Benchmark for anorthite (CaAl2Si2O8) (P-1)

### Bulk modulus
| source | value | notes |
|---|---|---|
| lab | 83.1 GPa | anorthite P-1, single crystal, isothermal, K' fixed at 4, Al-Si order parameter 0.85, single-crystal X-ray diffraction |
| lab | 84.2 GPa | anorthite, single crystal, 298 K, adiabatic |
| lab | 85 GPa | Ca-feldspar |
| r²SCAN | 89.9 GPa | calculated |
| r²SCAN+rVV10 | 92 GPa | calculated |

### Shear modulus
| source | value | notes |
|---|---|---|
| lab | 39.9 GPa | anorthite, 298 K, isotropic aggregate |
| r²SCAN | 43.7 GPa | calculated |
| r²SCAN+rVV10 | 44 GPa | calculated |

### Transverse speed of sound
| source | value | notes |
|---|---|---|
| lab | 3.75 km/s | Ca-feldspar |
| r²SCAN | 3.97 km/s | calculated |

### Volume
| source | value | notes |
|---|---|---|
| lab | 12.86 Å³/atom | diffraction |
| lab | 12.85 Å³/atom | diffraction |
| r²SCAN+rVV10 | 12.7 Å³/atom | calculated |
| r²SCAN | 12.84 Å³/atom | calculated |

### Longitudinal speed of sound
| source | value | notes |
|---|---|---|
| lab | 7.29 km/s | plagioclase, polycrystal |
| lab | 7.21 km/s | anorthite |
| lab | 7050 m/s, or 7.05 km/s | anorthite, 298 K, average over crystal directions |
| lab | 7.28 km/s | anorthite, polycrystal, 298 K, hot-isostatic-pressed, ambient pressure, ultrasonic interferometry |
| r²SCAN | 7.32 km/s | calculated |

### Density
| source | value | notes |
|---|---|---|
| lab | 2.73 g/cm³ | anorthite, average specific gravity of natural mineral |
| lab | 2.76 g/cm³ | anorthite, triclinic |
| lab | 2.77 g/cm³ | anorthite, 293 K |
| lab | 2.765 g/cm³ | anorthite, at STP |
| r²SCAN+rVV10 | 2.8 g/cm³ | calculated |
| r²SCAN | 2.77 g/cm³ | calculated |